{"formula": "LiMgPtAs (lithium magnesium platinum arsenide)", "sg": "F-43m", "case": "no spin", "xc": "r2SCAN", "atomic volume [Å³ per atom]": 15.5}
{"formula": "Ti-Pd compound Ti2Pd3", "sg": "Cmcm", "xc": "PBE", "shear modulus of elasticity [GPa]": 42, "Young modulus [GPa]": 115}
{"formula": "BaAg2SnSe4 (barium silver tin selenide)", "sg": "I222", "xc": "PBEsol", "volumetric mass density [g/cc]": 6.01, "electronic density of states at the Fermi level N(EF) [per eV per atom]": 0.01, "experiment": "density = 5.88 g/cm³ (orthorhombic, calculated from X-ray cell)"}
{"formula": "LuMgCo4", "sg": "F-43m", "xc": "r2SCAN", "atomic volume [Å³ per atom]": 14.0}
{"formula": "Ti-V-Ni compound TiVNi", "sg": "Cmcm", "case": "no spin", "xc": "r2SCAN", "shear modulus of elasticity [GPa]": 71, "Young modulus [GPa]": 189}
{"formula": "AuNbI6 (gold niobium iodide)", "sg": "P-31c", "xc": "mBJ", "theoretical offset of the smallest direct gap above Eg from the modified Becke–Johnson (mBJ) potential [eV]": 0.05}
{"formula": "Ti5MnSb2", "sg": "I4/mcm", "xc": "r2SCAN", "largest site-resolved magnetic moment [μB]": 2.62, "absolute spin polarisation at the Fermi level [%]": 23}
{"formula": "RaCdSiTe4", "sg": "I-4", "xc": "r2SCAN with spin-orbit coupling", "valence-band-edge spin splitting calculated with r²SCAN [meV]": 20, "αR (VBM, r2SCAN) [eV Å]": 0.41, "fraction of the valence-band-edge spin texture along a single axis (r2SCAN) [%]": 50, "r2SCAN overall share of valence-band-edge spins along a single axis [%]": 50, "CBM spin splitting (r2SCAN) [meV]": 1}
{"formula": "BaCa2Si3O9", "sg": "P-1", "xc": "r2SCAN", "volumetric mass density [g/cc]": 3.71, "decomposition energy (negative if stable) [meV/atom]": -8, "cohesive energy per atom [eV atom⁻¹]": 6.33, "experiment": "density = 3.67 g/cm³ (walstromite, given as specific gravity)"}
{"formula": "B2 TaW", "xc": "r2SCAN", "volumetric mass density [g/cc]": 18.03, "cohesive energy per atom [eV atom⁻¹]": 8.06, "electronic density of states at the Fermi level N(EF) [per eV per atom]": 0.78}
{"formula": "InCrBr3", "sg": "C2/c", "xc": "r2SCAN+rVV10", "largest site-resolved magnetic moment [μB]": 3.48, "μ_0M_s [T]": 0.00, "energetic preference for ferromagnetism over the lowest-lying alternative ordering [meV per magnetic atom]": -34}
{"formula": "ZnBeSi2O6", "sg": "C2", "case": "temperature: 1200", "xc": "PET-MAD corrected by r2SCAN, by classical dynamics at 300 K", "αL(300 K) from MD with a DFT-corrected MLIP [10⁻⁶/K]": 1.3}
{"formula": "quadruple perovskite YCu3Cr4O12", "xc": "r2SCAN", "net magnetic moment μ [μB/atom]": 0.00}
{"formula": "KLiP2S6", "sg": "P1", "xc": "r2SCAN+rVV10", "E_form [eV atom⁻¹]": -0.74}
{"formula": "IrTeCl", "sg": "Pmn21", "xc": "r2SCAN+D4", "atomic volume [Å³ per atom]": 22.9}
{"formula": "ScBeSi (scandium beryllium silicide)", "sg": "P-6m2", "xc": "r2SCAN", "volumetric mass density [g/cc]": 3.01, "decomposition energy (negative if stable) [meV/atom]": -30, "cohesive energy per atom [eV atom⁻¹]": 4.79, "electronic density of states at the Fermi level N(EF) [per eV per atom]": 0.37}
{"formula": "rubidium tin trichloride", "sg": "R3c", "xc": "HSEsol", "E_form [eV atom⁻¹]": -1.50}
{"formula": "RbAuHfTe3 (rubidium gold hafnium telluride)", "sg": "P21/m", "xc": "r2SCAN+rVV10", "theoretical band gap [eV]": 0.25}
{"formula": "Lu3Y2P4 (lutetium yttrium phosphide)", "sg": "P-3m1", "xc": "PBE", "largest site-resolved magnetic moment [μB]": 0.07, "μ_0M_s [T]": 0.03, "absolute spin polarisation at the Fermi level [%]": 33, "energetic preference for ferromagnetism over the lowest-lying alternative ordering [meV per magnetic atom]": 5}
{"formula": "Rb3Ac2Ta3O12 (rubidium actinium tantalum oxide)", "sg": "R3", "xc": "HSE06", "E_form [eV atom⁻¹]": -2.83}
{"formula": "LiMn2As2 (lithium manganese arsenide)", "sg": "Immm", "xc": "r2SCAN", "atomic volume [Å³ per atom]": 21.3}
{"formula": "La-Y-Os-Ir compound LaYOsIr3", "sg": "R-3m", "xc": "r2SCAN", "net magnetic moment μ [μB/atom]": 0.04}
{"formula": "LiBaSb (lithium barium antimonide)", "sg": "P63/mmc", "xc": "PBE", "atomic volume [Å³ per atom]": 32.1, "experiment": "volume = 31.22 Å³/atom (293 K, diffraction)"}
{"formula": "BaVS3", "sg": "Fdd2", "xc": "r2SCAN", "largest site-resolved magnetic moment [μB]": 1.67, "μ_0M_s [T]": 0.00, "energetic preference for ferromagnetism over the lowest-lying alternative ordering [meV per magnetic atom]": -4}
{"formula": "Sc-Mn-Co compound Sc2MnCo", "sg": "I4/mmm", "xc": "PBE", "volumetric mass density [g/cc]": 5.16, "decomposition energy (negative if stable) [meV/atom]": 172, "cohesive energy per atom [eV atom⁻¹]": 4.36, "electronic density of states at the Fermi level N(EF) [per eV per atom]": 0.95}
{"formula": "ScW(BO3)2", "sg": "R-3", "xc": "r2SCAN", "net magnetic moment μ [μB/atom]": 0.00}
{"formula": "LiCaPb", "sg": "P-6m2", "xc": "r2SCAN", "volumetric mass density [g/cc]": 5.46, "decomposition energy (negative if stable) [meV/atom]": -23, "cohesive energy per atom [eV atom⁻¹]": 2.76, "electronic density of states at the Fermi level N(EF) [per eV per atom]": 0.33}
{"formula": "Ra2PbO4 (radium lead oxide)", "sg": "Pnma", "xc": "r2SCAN", "weight fraction released as O2 in the first step [%]": 2.2}
{"formula": "SrSiF6", "sg": "I4/m", "xc": "an optimally tuned hybrid (PBE-based, with a spin-orbit correction)", "theoretical Eg^dir − Eg (optimally tuned hybrid) [eV]": 0.00}
{"formula": "NaSi2As2", "sg": "C2/m", "xc": "r2SCAN", "volumetric mass density [g/cc]": 3.24, "cohesive energy per atom [eV atom⁻¹]": 3.53}
{"formula": "Na2AgSb (sodium silver antimonide)", "sg": "Cmcm", "xc": "r2SCAN", "B0 [GPa]": 27}
{"formula": "fluorite europium(II) fluoride", "xc": "r2SCAN", "volumetric mass density [g/cc]": 6.44, "cohesive energy per atom [eV atom⁻¹]": 5.40, "experiment": "density = 6.5 g/cm³ (cubic)"}